With r2SCAN, we obtain for Cd<sub>5</sub>S<sub>2</sub>SeTe<sub>2</sub> (space group #107) a formation energy of -0.52 eV atom⁻¹. With r2SCAN, we obtain for GeSi<sub>7</sub> (space group #121) a cell length a of 5.465 Å, a lattice parameter c of 10.93 Å, a volumetric mass density of 2.739 g/cm3 and an average nearest-neighbor distance of 2.359 Å. With MS-PBEl, we obtain for Ni4CoAl5 (space group P4/mmm) (remark: doubtful) an average DOS within approximately ±0.2 eV of the Fermi level of 0.422 states/eV per atom. Calculations on SrMoS<sub>3</sub> (space group #221) (pressurized to 6 GPa) with BEEF-vdW yield a cell volume per atom of 20.6 Å3/atom. With r2SCAN, we obtain for TaNbSe<sub>8</sub> (space group #89) a cell volume per atom of 22.9 Å3/atom. Calculations on Y<sub>3</sub>PSb<sub>2</sub> (space group #164) with PBEsol yield an average DOS within approximately ±0.2 eV of the Fermi level of 0.186 states/eV per atom, a Hill shear modulus of 42.30 GPa, an isotropic Young's modulus in the Voigt–Reuss–Hill (VRH) scheme of 106.5 GPa, an elastic stiffness c11 of 122.4 GPa, an elastic stiffness c12 of 38.78 GPa and an elastic stiffness c13 of 56.36 GPa. With HSE06, we obtain for Cs2InBiBr6 (space group Fm-3m) (+2% biaxial strain in the (001) plane, other dimensions held) an average nearest-neighbor distance of 3.170 Å, a min. Bi–1NN distance of 2.858 Å and a maximum first-shell bond length around bismuth of 2.878 Å. Calculations on delafossite ScCuO<sub>2</sub> (space group #166) (+4.5% equibiaxial strain in (0001)) with r2SCAN-L yield a calculated min. direct gap of 2.355 eV. As measured, unstrained ScCuO2 (3-layer polytype, R-3m) has an optical gap of 3.88 eV (powder, UV-vis absorption spectra).